Simulation summary

When Al2GaP3 [P3m1] (2 GPa) is calculated with HSEsol, the calculated electronic band gap is 2.11 eV.

We ran r²SCAN on anatase hafnium(IV) oxide (-1% [001] uniaxial strain) and found that its strain energy per atom is 0.740 meV/atom and its uniaxial tensile stress (negative in compression) is -1.542 GPa.

Experimentally, SnSe2 (P-3m1) has a volume of 25.73 Å³/atom (diffraction). When SnSe2 [Fdd2] is calculated with r²SCAN, the average volume per atom is 32.5 Å³/atom.

When TiHfOS [P6_3mc] is calculated with r²SCAN, the average volume per atom is 13.1 Å³/atom.

When InF [P4/nmm] is calculated with HSE12s, the calculated electronic band gap is 1.56 eV.

Experiment gives Ga2Te5 (I4/m) a smallest direct gap of 1.36 eV (film, optical absorption corrected for scattering). When Ga2Te5 (digallium pentatelluride) [I4/m] is calculated with r²SCAN, the calculated electronic band gap is 1.28 eV.

In the lab, unstrained NiMoO4 (C2/m) shows an ordered moment of 1.45 μB (for Ni, 1.5 K, neutron powder diffraction). When wolframite-type nickel(II) molybdate (under biaxial strain of +1% in the (010) plane) is calculated with HSE12s (remark: not the ground state), the maximum spin magnetic moment on a single atom is 1.807 μB, the strain energy per atom is 1.937 meV/atom and the ⟨σ∥⟩ (tension positive) is 2.913 GPa.

When NaH3N3C3O3Cl [R3m] (under biaxial strain of -0.75% in the (0001) plane) is calculated with r²SCAN, the ε(0) is 4.0.

We ran r²SCAN on SnIn2GeS4 [P2/m] (remark: without LO-TO splitting) and found that its highest phonon wavenumber at q = 0 (without LO–TO splitting) is 212 1/cm.

We ran PET-OMAD-S (machine-learned potential) on SnGaZn4Y6 [C2/m] and found that its heat of formation is -0.50 eV per atom.

We ran PBEsol+SOC on Pt8B3C [P4/mmm] and found that its N(E) within ~0.4 eV of EF is 0.344 states/eV per atom.

We ran HSE06 on CaZn2Ga4 [I4/mmm] and found that its N(E) within ~0.2 eV of EF is 0.263 states/eV per atom.